{"compound": "beta-SbO2", "space_group": "C2/c", "observed": "Sb2O4 (phase not stated): formation enthalpy -907.5 kJ/mol, or -1.568 eV/atom (298 K)", "method": "r2SCANh", "heat of formation [eV/atom]": -1.49}
{"compound": "Y4Ni2Zn3", "space_group": "Cmmm", "method": "r2SCAN", "heat of formation [eV/atom]": -0.38}
{"compound": "ordered ZnSiAs0.5P1.5", "space_group": "C2, No. 5", "method": "r2SCAN+rVV10", "crystal density [g/cm^3]": 3.81, "signed distance to the hull of all other phases (positive above) [meV atom⁻¹]": 4, "crystal binding energy relative to isolated atoms [eV/atom]": 3.70}
{"compound": "AlS2Sm4(012) slab", "space_group": "Cmcm, No. 63", "method": "r2SCAN+rVV10", "workfunction [eV]": 3.58}
{"compound": "AuLa2Rh2", "space_group": "Cmmm, No. 65", "system": "compare: elements", "method": "LDA", "DFT-LDA atomic volume [Å³ per atom]": 21.51, "energy of formation ΔE_f (DFT-LDA) [eV/atom]": -0.695}
{"compound": "Au2CuTe4V", "space_group": "P-42m, No. 111", "method": "an optimally tuned hybrid (PBE-based)", "tuned short-range exact-exchange mixing parameter [%]": 7.9, "spread of the WF selected for tuning [Å²]": 3.33}
{"compound": "La2NiO6Rh", "space_group": "P21/c, No. 14", "method": "r2SCAN+U", "average volume per atom [Å³ per atom]": 12.3}
{"compound": "Y2GaGe2", "space_group": "Immm", "method": "r2SCAN", "shear elastic modulus [GPa]": 46, "elastic modulus (E) [GPa]": 116}
{"compound": "cubic perovskite strontium cobaltite(210) slab", "method": "r2SCAN", "workfunction [eV]": 5.02}
{"compound": "Hg3BeS4", "space_group": "I-42m", "method": "AFQMC on cohesion (with the RPA's size correction)", "AFQMC atomization energy per atom [eV/atom]": 2.624, "correlation fraction of the cohesive energy (E_coh^corr/E_coh) [%]": 48}
{"compound": "CaGeMgO4 olivine", "method": "G0W0 with the Bethe-Salpeter equation (from r2SCAN)", "calculated optical bandgap at the G0W0/BSE level [eV]": 6.10, "lowest G₀W₀-BSE excitation energy at Q = 0 [eV]": 6.12, "calculated exciton binding energy E_b accounted for in the optical band gap [eV]": 0.68}
{"compound": "ordered Hg0.5Cd0.5Te", "space_group": "R3m, No. 160", "method": "GW (G0W0@r2SCAN)", "calculated bandgap [eV]": 0.52}
{"compound": "half-Heusler RhSbZr", "method": "r2SCAN", "calculated bandgap [eV]": 1.30}
{"compound": "CaCd3O4", "space_group": "Cmmm, No. 65", "method": "r2SCAN", "average volume per atom [Å³ per atom]": 13.2}
{"compound": "lithium iron silicate (Li2FeSiO4)", "space_group": "Pmn21, No. 31", "method": "r2SCAN", "magnetization M [μ_B/atom]": 0.00}
{"compound": "tribarium silicate (Ba3SiO5)", "space_group": "I4/mcm, No. 140", "observed": "volume 16.62 Å³/atom (diffraction)", "method": "AFQMC on the volume (with the RPA's size correction)", "bulk modulus K calculated with AFQMC [GPa]": 83.5, "AFQMC equilibrium volume [Å³ per atom]": 16.52, "auxiliary-field quantum Monte Carlo correction to the volume [%]": -1.0}
{"compound": "In3MnRh4", "space_group": "P4/mmm, No. 123", "method": "r2SCAN", "magnetization M [μ_B/atom]": 0.59}
{"compound": "Cu2RbS3", "space_group": "Cmcm, No. 63", "method": "r2SCANh", "O2 mass uptake (step 1) [%]": 1.6}
{"compound": "NaCl-type thallous iodide", "observed": "TlI (Cmcm): cohesive energy 2.1 eV per atom; TlI (α): density 7.07 g/cm³", "method": "r2SCAN", "crystal density [g/cm^3]": 6.28, "signed distance to the hull of all other phases (positive above) [meV atom⁻¹]": -161, "crystal binding energy relative to isolated atoms [eV/atom]": 2.43}
{"compound": "chalcopyrite cadmium tin phosphide", "method": "r2SCAN", "shear elastic modulus [GPa]": 31, "elastic modulus (E) [GPa]": 81}
{"compound": "MnRu5Ti6(011) slab", "space_group": "Immm, No. 71", "system": "NSP calculation", "method": "r2SCAN", "surface energy per unit area [J m-2]": 3.04}
{"compound": "Be2F8K2Sr", "space_group": "R-3m, No. 166", "method": "diffusion Monte Carlo on cohesion (with LDA's fixed nodes)", "DMC cohesive energy [eV/atom]": 4.99}
{"compound": "MgZnNiMnTi4O12", "space_group": "P1", "method": "spin-polarised G0W0@HSE06", "height of the lowest empty d state above the conduction band bottom from one-shot GW on top of HSE06 [eV]": 0.00}
{"compound": "wolframite-type nickel(II) tungstate", "system": "transition: Néel", "observed": "Curie-Weiss temperature -85 K (along b, by magnetic susceptibility, on a single crystal)", "method": "HSE06 fit to orders", "Néel temperature in the mean-field approximation from a fit to HSE06 energies of magnetic configurations [K]": 41, "HSE06 Weiss constant from a fit to ordered spin states [K]": -18, "width of the magnon spectrum from mapping HSE06 energies of magnetic orders onto a spin model [meV]": 16, "spin-wave velocity (HSE06, total-energy mapping) [km/s]": 5.9}
{"compound": "ThCr2Si2-type Co2Si2Sr", "method": "r2SCAN", "crystal density [g/cm^3]": 5.26, "signed distance to the hull of all other phases (positive above) [meV atom⁻¹]": -10, "crystal binding energy relative to isolated atoms [eV/atom]": 4.57, "electronic DOS g(E_F) [per eV per atom]": 0.32}
{"compound": "BaIn2Sb4", "space_group": "Pnma, No. 62", "system": "element: Sb", "method": "r2SCAN, with a core hole", "mean Sb 3d5/2 core-level binding energy from core-hole calculations [eV]": 527.55, "largest Sb 3d5/2 core-level shift between any two sites [eV]": 0.78}
{"compound": "As3Li5Ti", "space_group": "P21/c, No. 14", "method": "HSE06", "calculated minimum direct band gap [eV]": 1.65, "crystal density [g/cm^3]": 3.08, "signed distance to the hull of all other phases (positive above) [meV atom⁻¹]": -13}
{"compound": "GaGeMn2", "space_group": "P4/mmm, No. 123", "method": "r2SCAN", "heat of formation [eV/atom]": -0.12}
{"compound": "ReSiTa(101) slab", "space_group": "Ima2, No. 46", "method": "r2SCAN", "surface energy per unit area [J m-2]": 2.26}
{"compound": "Sr3CaS4", "space_group": "Cmmm", "method": "AFQMC on cohesion (against r2SCAN+rVV10)", "AFQMC correction to the cohesive energy [eV/atom]": -0.19}
{"compound": "calcium cyanate (CaC2O2N2)", "space_group": "R3c, No. 161", "system": "(01-12) face", "method": "r2SCAN", "surface energy per unit area [J m-2]": 0.56}
{"compound": "Ti3Pd2", "space_group": "I4/mmm", "system": "(001) surface", "method": "r2SCAN", "surface energy per unit area [J m-2]": 1.88}